Calculated properties

AlGa3As2P2 (thickness 1.4 um, dopant conc. 1E+15 cm-3) | VASP (PBE) | electrical breakdown voltage: 54.3 V | common logarithm of the tunnelling current at the onset of breakdown: -18.2 A/cm² | ionization threshold energy for electrons: 2.57 eV
WSe2 grown at 1025 °C (anion share 0.35) with As at a doping level of 10^17.5 cm⁻³ | Our DFT code (r2SCAN) | log10 hole carrier concentration (cm-3): 17.32 | thermal ionisation energy of the acceptor: 0.0903 eV | log10 of the solubility limit in cm⁻³: 19.74 | dopant chemical potential relative to saturation: -0.733 eV
NaCl-type MgSe | DFT-r2SCAN | mean atomic volume: 20.5 Å^3/atom
ordered Ba0.25Ca0.75Au [P4/mmm, no. 123] | DFT-PBE | volumetric mass density: 8.36 g/cc | formation energy with respect to competing phases: 41 meV/atom | cohesive energy: 3.23 eV per atom | density of states at the Fermi energy: 0.66 per eV per atom
Sb impurity in Cu at 320 °C and −1.5 GPa | PBEsol barriers and modes in the five-frequency model (remark: positive pressure is hydrostatic tension) | log10 impurity diffusivity [cm^2/s]: -17.26
Li3LuI6 [C2/m], Te on I's site | the study of a defect (r2SCAN+rVV10, against HSE06's band edges) | defect formation enthalpy at mid-gap EF under the growth conditions most favourable to the defect: 0.87 eV | photon energy at the emission maximum: 2.01 eV | classical energy barrier to non-radiative capture at the defect: 1.39 eV
Pt-Ga compound Pt5Ga [P63/mcm, no. 193] | DFT-r2SCAN | volumetric mass density: 19.09 g/cc | cohesive energy: 5.43 eV per atom | density of states at the Fermi energy: 0.959 per eV per atom
TlY2CuSe4 (thallium yttrium copper selenide) [R3m, no. 160] | DFT-r2SCAN | mean atomic volume: 26.1 Å^3/atom
Pt3In/Ru(0001) under −2% strain at 25 °C and 1 Pa | RPBE (remark: counted from water less hydrogen) | energy of adsorbed oxygen: 2.08 eV
NC–Si–NH–Si(NH)–F dimers at −1% strain | Quantum ESPRESSO (PBE, equivalent core) | nitrogen 1s binding-energy shift ΔEB: -1.16 eV | Si(2p) core-electron binding energy shift at the left atom: 1.41 eV
SrSn2S3 (strontium tin sulfide) [P-3m1, no. 164] | DFT-r2SCAN | net magnetic moment μ: 0.00 μB per atom
CsCu2Br3 (cesium copper bromide) [Cmcm, no. 63] | r2SCAN+rVV10 | calculated direct gap Eg^dir: 1.88 eV; vs experiment: optical gap 3.89 eV (powder, photoluminescence excitation peak at room temperature)
H-Si-NH-Si(CH2)(O)-F surface dimer at −1% strain | Quantum ESPRESSO (PBE, equivalent core) | oxygen 1s binding-energy shift ΔEB: -0.62 eV
PbFCl-type CaHBr | r2SCAN+rVV10 | calculated bandgap energy: 4.44 eV
ordered Sr0.25Ca0.75O [Pm-3m, no. 221] | DFT-HSE06 | calculated direct gap Eg^dir: 5.02 eV
HfCl (hafnium chloride) [R-3m, no. 166] | r2SCAN+rVV10 | energy barrier for interlayer sliding: 1.01 meV/Å^2